DFT results

According to LDA, face-centered cubic elemental ruthenium has a density of states at the Fermi level of 1.021 states/eV per atom and an average electron speed at the Fermi level of 7.136 10⁵ m/s. At the AM05 level, elemental rhodium shows a density of states at the Fermi level of 1.235 states/eV per atom, an average electron speed at the Fermi level of 6.377 10⁵ m/s, a Voigt–Reuss–Hill shear modulus of 178.9 GPa, a Hill-averaged Young's modulus of 447.6 GPa, a single-crystal elastic constant C11 of 476.0 GPa and a single-crystal elastic constant C12 of 210.7 GPa. In the lab, Rh (Fm-3m) shows a shear modulus of 154.2 GPa, a Young's modulus of 378.93 GPa (A1), a C11 of 412.6 GPa (single crystal, 300 K) and a C12 of 193.5 GPa (single crystal, 300 K). At the PBE level, Co1 Ru1 Si1 Zn1 (space group F-43m) (at 6 GPa) (remark: doubtful) shows a density of states at the Fermi level of 1.205 states/eV per atom. At the SCAN level, Mo1 S2 Se2 Ta1 (space group P3m1) shows a density of states at the Fermi level of 0.469 states/eV per atom. At the PBEsol+D3(BJ) level, AlB2-type magnesium diboride shows a density of states at the Fermi level of 0.230 states/eV per atom and an average electron speed at the Fermi level of 8.543 10⁵ m/s. At the WC level, vanadium(III) nitride (space group Fm-3m) (at 9 GPa) shows a density of states at the Fermi level of 0.826 states/eV per atom and an average electron speed at the Fermi level of 4.713 10⁵ m/s. According to revTPSS, YPb2 (space group P6/mmm) (remark: doubtful) has a density of states at the Fermi level of 0.593 states/eV per atom. At the PBEsol level, L12 FeNi3 (space group Pm-3m) (+0.5% uniaxial strain along [001]) shows a density of states at the Fermi level of 0.764 states/eV per atom, a spin polarization near the Fermi level of -60.36 %, a largest atomic spin magnetic moment of 2.864 μB, a ΔE vs. the undeformed cell of 0.158 meV atom⁻¹ and a uniaxial stress (tension positive) of 0.960 GPa. As measured, unstrained FeNi3 (Cu3Au type, Pm-3m) has an ordered moment of 2.99 μB (for Fe, ordered state). At the r²SCAN+SOC level, SnPb3 (space group P3m1) (at 1.5 GPa) (remark: doubtful) shows a density of states at the Fermi level of 0.208 states/eV per atom. At the PBEsol level, SnGe (space group I-4m2) (-1% uniaxial strain along [110]) shows a density of states at the Fermi level of 0.432 states/eV per atom, an average electron speed at the Fermi level of 12.60 10⁵ m/s, a ΔE vs. the undeformed cell of 0.927 meV atom⁻¹ and a uniaxial stress (tension positive) of -1.082 GPa. At the PBEsol level, Co1 Mn1 Ni6 (space group P4/mmm) (+1.6% (001) biaxial strain) (remark: doubtful) shows a density of states at the Fermi level of 1.094 states/eV per atom. At the LAK level, Al1 La2 O6 Ru1 (space group P4/mmm) shows a density of states at the Fermi level of 0.375 states/eV per atom.